First-principles data

The (11-20) face of Al5Ni2Rh2Ir [No. 160] (6.2 Å thick film) was studied in HSE06, where its work function φ equals 4.93 eV. The (110) face of Al5Cu2Ni2Co [No. 99] (8.2 Å thick film) was studied in r2SCAN+rVV10, where its total magnetic moment per atom equals 0.09 μB/atom. Within r2SCAN, the point defect Bi_Mg⁰ (site 3 of 5) in BiInMg14 [No. 123] (calculated in a cell of 32 atoms) is found to have a DOS within ~0.4 eV of EF of 0.394 states/eV per atom. Within HSE06, the point defect V_Si⁰ in TaZr3Si2 [No. 42] (vs. pure elements, 36 atoms/cell) (remark: doubtful: it includes the strain energy of another functional's geometry) is found to have an energy of formation of 4.11 eV. Within WC, the point defect O_N (next to 6 Ta) in Nb2Ta2CN3 [No. 164] (8.33% O-doped) is found to have a DOS within ~0.4 eV of EF of 0.350 states/eV per atom. Within SCAN, the (100) face of Al2Ru [No. 70] (3.5 Å thick film) is found to have a work function φ of 3.82 eV. The (100) face of In7Au2Sr3 [No. 12] (15.0 Å thick film) was studied in r2SCAN (remark: doubtful), where its DOS within ~0.2 eV of EF equals 0.454 states/eV per atom. Within PBEsol, Mo substituting for Ga (site 1 of 2) in β-Ga2Se3 [Cc] (1 in 12) is found to have a ΔE_sub of 2.59 eV. When CoCaSi (P4/nmm) is measured, a = 3.977, c = 7.089 Å (X-ray diffraction). Within r2SCAN, CoCaSi [No. 129] is found to have an a of 3.864 Å, a lattice parameter c of 7.682 Å, a D_calc of 3.679 g/cm3, a ⟨dNN⟩ of 2.504 Å and a shortest nearest-neighbor distance of 2.257 Å. Within PBEsol, the point defect Ge_P in ZnLiPO4 [No. 82] (sublattice concentration 1/5) is found to have a cell spin magnetic moment of 1 μB and a largest atomic spin magnetic moment of 0.147 μB. The (100) face of ZnBe3O4 [No. 121] (10.0 Å thick film) was studied in PBEsol, where its surface energy per unit area equals 3.15 J m⁻². Within MACE-MPA-0 (machine-learned potential), the point defect P_Cu⁰ in CuZr4P [No. 124] (vs. pure elements, 24 atoms/cell) is found to have an energy of formation of -3.26 eV.